Calculated properties

Formula & Space group & System & Theory & Calculated bandgap energy [eV] & lab value \\
\hline
In3GaSe3S & Cm, #8 & two-dimensional (2D) nanosheet, 1L & PBE+D4 & 1.72 & - \\
Rb2PtC2 & P-3m1, #164 & - & AM05 & 1.12 & - \\
PtPdGe2 & Pmc21 & (010) surface, 18.8 Å film & WC & 0.00 & - \\
GeBiSbSe4 & R3m, #160 & - & rev-vdW-DF2 & 0.31 & - \\
hexagonal La2O3 & - & - & HSE06@PBE & 5.72 & band gap 6.0 eV \\
AlN & - & film with its surfaces parallel to the (001) planes, thickness ~10 Å, In replacing the outermost Al atoms & PBE0@PBE & 1.88 & - \\
GeBi2Te4 & R-3m, #166 & two-dimensional (2D) nanosheet, 2L & DFT-HSE06 & 0.99 & bulk GeBi2Te4 (R-3m): band gap 0.18 eV \\
2H-MoTe2 & P6_3/mmc, #194 & two-dimensional (2D) nanosheet, 1L & GLLB-SC & 1.58 & MoTe2 (P63/mmc): optical gap 1.1 eV (nanostructure, 1 layer, absorption spectrum) \\
m-ZrO2 & - & (010) slab, thickness t = 10.4 Å & HSE06@PBE & 3.47 & bulk ZrO2 (P21/c): band gap 5.5 eV \\
CrMo3FeCoB4 & Pm, #6 & - & DFT-PBEsol & 0.00 & - \\
TiNbFe4 & P6_3mc, #186 & - & DFT (LDA) & 0.00 & - \\
gamma-AlH3 & - & - & DFT (LDA) & 2.74 & AlH3 (R-3c): optical gap 3.72 eV (powder, UV-vis diffuse reflectance absorption edge) \\